Calculated properties

DFT-PBEsol gives rock-salt silicon carbide (Fm-3m) a volume of 8 A^3/atom. Measurements on SiC (R3m) find a volume of 10.36 Å³/atom (diffraction).

DFT-HSE06 predicts that a nanosheet of ZrTe5 (zirconium pentatelluride) (strained +2.25% along both in-plane axes) (remark: doubtful: the step to a band edge, which was taken from another method's bands, may not hold here) has a calculated energy gap of 0.0 eV.